Calculated properties

EAM (force field) gives hexagonal CoAg in P6̄m2 (-1.2% strain applied along the [11̄00] axis) a strain energy of 0.910 meV atom⁻¹ and a σ_uniaxial (tensile > 0) of -1.691 GPa. HSE06@PBE predicts that rhombohedral InAlO₃ in R3m (+1.6% strain applied along the [0001] axis) has a theoretical minimum vertical band gap of 3.838 eV. PW91 gives rhombohedral CoZnO₃ in R3̄ (-1% strain applied along the [0001] axis) a magnetic moment per atom of 0.20 μB/atom. rev-vdW-DF2 predicts that orthorhombic Tl₂ClI in Amm2 has a mass density of 6.681 g/cm3, an avg. NN distance rNN of 3.141 Å, a lattice parameter a of 5.031 Å, a b-axis length of 4.516 Å, a unit-cell parameter c of 12.49 Å and a Tl-site bond distance averaged over the first neighbor shell of 3.497 Å. GW (G0W0@PBEsol) gives Sn4Se3S in Pm-3m (remark: doubtful: the gap is so narrow that the bands may be crossed or inverted) a theoretical band-gap energy of 0.07 eV. When Sn4Se3S (alloy, Pnma) is measured, the band gap is 0.99 eV (77 K). DFT-PBE gives monoclinic In₅AlN₃As₃ in Cm a min. Al–1NN distance of 1.898 Å and a longest Al–X distance (X = first-shell neighbor) of 1.932 Å. PET-OMat-S (machine-learned potential) predicts that rhombohedral Sc₃Y₂N₅ in R3̄m has a shear modulus (VRH average) of 129.9 GPa, an E_VRH of 311.8 GPa, an elastic modulus C11 of 346.7 GPa, an elastic modulus C12 of 92.16 GPa, an elastic modulus C13 of 79.77 GPa and an elastic modulus C33 of 362.9 GPa. DFT (r2SCAN) gives hcp Tc in P63/mmc a DOS near EF (about ±0.2 eV) of 0.911 states/eV per atom and an average vF of 5.309 10⁵ m/s. DFT-PBEsol gives a nanosheet of As₂Te₃ (arsenic telluride) a theoretical band-gap energy of 0.75 eV. revPBE predicts that cubic lead zirconate has a V/N of 14.8 Å3/atom. Experiment gives PbZrO3 (Pbam) a volume of 14.25 Å³/atom (300 K, diffraction). PBE+U gives orthorhombic Pb₂MnNiO₅ in Ima2 a heat of formation of -1.38 eV atom⁻¹. DFT (LDA) predicts that monoclinic SnSiO₄ in C2 ((010) biaxial strain, ε = +3%) has a theoretical band-gap energy of 2.98 eV. DFT (LDA) gives Ba2LaNbO6 in C2/m (-3% biaxial strain in the (100) plane) (remark: doubtful) a hole effective mass (harmonic mean over directions) of 3.203 m0. PBE+D3(BJ) predicts that a nanosheet of LiGaCl₄ (lithium tetrachlorogallate) has a valence band maximum below the vacuum level of 7.85 eV. r²SCAN+D3(BJ) predicts that alpha-AuO₂F₆ (pressurized to 2 GPa) has a theoretical band-gap energy of 0.00 eV. DFT-PBE predicts that trigonal WSiC₂ in P3m1 has a DOS near EF (about ±0.2 eV) of 0.349 states/eV per atom.